First-principles data

## GaCuRb2P2 (#59)
HSE06 results
calculated lowest direct bandgap: 0.65 eV

## CsGaF4 (P4/mmm)
r2SCAN results
calculated lowest direct bandgap: 6.84 eV

## beta-alumina (NaAl11O17)
HSE06 results
volume: 11 Å³/atom
experimental value: volume 10.53 Å³/atom (diffraction)

## BaN2 (C2/c)
r2SCAN+rVV10 results
volume: 18 Å³/atom
experimental value: volume 18.39 Å³/atom (295 K, diffraction)